| Compound | Symmetry | System | Method | Result | experiment |
|---|---|---|---|---|---|
| platinum dinitride (PtN₂) | No. 205 | +1.5% [001] uniaxial strain, lateral dimensions fixed | LMBJ | calculated smallest direct gap 1.909 eV | - |
| rock-salt magnesium telluride | - | (111) plane strained biaxially by +3% | vdW-DF3-opt1 | volume 27.1 Å³ per atom | unstrained MgTe (P63mc): volume = 33.00 Å³/atom (diffraction) |